Calculated properties

Compound, Symmetry, Case, Functional, Result, measured
AuCo₇In₄, P2/m, -, MACE-MPA-0 (machine-learned potential), formation energy from the elements 0.2 eV atom⁻¹, -
MgO₈Sn₇, I4mm, -, PBE+D3(BJ), lattice constant a 3.852 Å; cell length c 37.48 Å; mass per unit volume 5.872 g/cm3; mean NN distance 2.188 Å, -
AsGa₄P₃, Pm, -, PET-MAD-S 1.6+D3(BJ) (machine-learned potential), formation energy from the elements -0.5 eV atom⁻¹, -
face-centered cubic Pd, -, P = 1.5 GPa, r2SCAN+SOC, density of states within about 0.2 eV of the Fermi energy 2.001 states/eV per atom; Fermi velocity averaged over the Fermi surface 2.905 10⁵ m/s, -
AlB3N4, Pmm2, at 1 GPa, PBE+D3(BJ), calculated bandgap energy 2.2 eV, -
GaGe₂SbTe₅, P3m1, -, rev-vdW-DF2, volume 28 Å^3/atom, -
tetragonal rutile O₂Sn, -, "ε_[001] = +1.5%, uniaxial", rigid-ion Morse (force field), volume 12 Å^3/atom, unstrained O2Sn (P42/mnm): volume 11.91 Å³/atom (diffraction)
FeGe₄Mn₃, R3, P = 4 GPa, DFT (PBE), lattice constant a 6.655 Å; cell length c 8.118 Å; mass per unit volume 8.177 g/cm3; mean NN distance 2.393 Å; min. Mn–1NN distance 2.403 Å; d_max from Mn to its first coordination shell 2.899 Å, -